{"formula": "SrNb₆O₁₆", "sg": "Amm2", "xc": "HSE06", "calculated minimum vertical gap between the valence and conduction bands [eV]": 3.79, "calculated band-gap energy (incl. SOC) [eV]": 3.13}
{"formula": "Sr3Fe2O5", "sg": "Immm", "xc": "HSE06", "calculated minimum vertical gap between the valence and conduction bands [eV]": 2.31}
{"formula": "Ba2PbO3", "sg": "P-1", "xc": "HSE06", "calculated minimum vertical gap between the valence and conduction bands [eV]": 3.72, "calculated band-gap energy (incl. SOC) [eV]": 3.61}
{"formula": "Cd3In2Se6", "sg": "R3", "xc": "r2SCAN+rVV10", "calculated minimum vertical gap between the valence and conduction bands [eV]": 1.20}
{"formula": "BeCdGe₂As₄", "sg": "I-4", "xc": "HSE06", "calculated minimum vertical gap between the valence and conduction bands [eV]": 1.11}
{"formula": "BiMn₂O₆", "sg": "P-31m", "xc": "HSE06", "calculated minimum vertical gap between the valence and conduction bands [eV]": 1.85, "ρ [g/cm³]": 6.97, "decomposition energy ΔEd (compound minus competing phases) [meV per atom]": 19}
{"formula": "KLiTe", "sg": "P4/nmm", "xc": "r²SCAN", "calculated minimum vertical gap between the valence and conduction bands [eV]": 3.09}
{"formula": "RbCdGeAs₂", "sg": "P-1", "xc": "HSE06", "calculated minimum vertical gap between the valence and conduction bands [eV]": 1.44}
{"formula": "Cd2ZnSe3", "sg": "Cc", "observed": "Cd2ZnSe3 (alloy, P63mc): band gap = 1.99 eV (295 K, photoluminescence)", "xc": "HSE06", "calculated minimum vertical gap between the valence and conduction bands [eV]": 1.75}
{"formula": "ordered Mg₀.₂Zn₀.₈O", "sg": "Cmc2₁", "observed": "Mg0.2Zn0.8O (alloy, Fm-3m): smallest direct gap = 4.73 eV (film, abstract says band gap)", "xc": "HSE06", "calculated minimum vertical gap between the valence and conduction bands [eV]": 3.01}
{"formula": "Ni₂HTeO₆", "sg": "P1", "xc": "HSE06", "calculated minimum vertical gap between the valence and conduction bands [eV]": 2.13}
{"formula": "Bi7InGe6O24", "sg": "R3", "xc": "r2SCANh", "calculated minimum vertical gap between the valence and conduction bands [eV]": 4.28, "calculated band-gap energy (incl. SOC) [eV]": 3.90, "ρ [g/cm³]": 7.00, "decomposition energy ΔEd (compound minus competing phases) [meV per atom]": 28}